Calculated properties

With AM05, we obtain for hafnium-site zirconium (Zr_{Hf}) in t-HfO2 (1-in-8 replacement) a calculated max. energy gap near EF of 4.374 eV and a calculated energy gap between occupied and unoccupied states of 4.374 eV. In experiments on undoped HfO2 (phase not stated), the band gap is 5.8 eV (approximate value). Calculations on a neutral vacancy on the hafnium sublattice (V_{Hf}) in HfSiO4 (space group I41/amd) (36-atom simulation cell) with GGA-PBE (remark: doubtful) yield a calculated max. energy gap near EF of 4.335 eV. In the lab, undoped HfSiO4 (amorphous) shows a band gap of 6.0 eV. With LDA, we obtain for a neutral O interstitial in Cu2AlGaO4 (space group P-3m1) (32-atom cell) a calculated max. energy gap near EF of 0.595 eV and a calculated energy gap between occupied and unoccupied states of 0.000 eV. In the lab, undoped CuAl0.5Ga0.5O2 (alloy, R-3m) shows a band gap of 2.84 eV (optical absorption). With HSE06@PBE, we obtain for MgCdTe2 (space group P3m1) a calculated max. energy gap near EF of 1.972 eV and a calculated energy gap between occupied and unoccupied states of 1.972 eV. With HSE06@PBE, we obtain for a neutral S vacancy (next to 1 Cd and 3 Mg) in Cd2MgS3 (space group P3m1) (24-atom cell) a calculated max. energy gap near EF of 2.210 eV and a calculated energy gap between occupied and unoccupied states of 2.210 eV. Calculations on ordered Sn0.5Ge0.5O2 (space group P-421m) with PBEsol0 yield a calculated max. energy gap near EF of 3.576 eV and a calculated energy gap between occupied and unoccupied states of 3.576 eV. Calculations on aluminum-site gallium (Ga_{Al}) (next to 4 As) in InAl2As2Sb (space group Imm2) (1-in-10 replacement) with LDA yield a calculated max. energy gap near EF of 0.288 eV and a calculated energy gap between occupied and unoccupied states of 0.288 eV. Calculations on a neutral vacancy on the germanium sublattice (V_{Ge}) (site 1 of 2) in CdZnGe2O6 (space group R3) (40-atom simulation cell) with GGA-PBE yield a calculated max. energy gap near EF of 1.217 eV and a calculated energy gap between occupied and unoccupied states of 0.000 eV. With PBE0@PBE, we obtain for a neutral oxygen interstitial (O_{i}) in alpha-cristobalite SiO2 (24-atom simulation cell) a calculated max. energy gap near EF of 7.626 eV and a calculated energy gap between occupied and unoccupied states of 7.626 eV. In the lab, undoped SiO2 (phase not stated) shows a band gap of 9.1 eV (298 K). Calculations on Sb6S2Se3Te4 (space group P1) with PBE+D3(BJ) (remark: doubtful: the k-points may have missed a band edge, or a crossing of bands) yield a calculated max. energy gap near EF of 0.221 eV and a calculated energy gap between occupied and unoccupied states of 0.221 eV. Calculations on neutral hydrogen in an interstitial position (H_{i}) in ordered Mg0.5Cd0.5Se (space group P3m1) (36-atom simulation cell) with HSE06 yield a calculated max. energy gap near EF of 1.613 eV, a calculated energy gap between occupied and unoccupied states of 0.140 eV and a largest single-site spin moment (m_max) of 0.154 μ_B. Calculations on Mg3S2Se (space group P-3m1) with LDA yield a calculated max. energy gap near EF of 1.899 eV and a calculated energy gap between occupied and unoccupied states of 1.899 eV.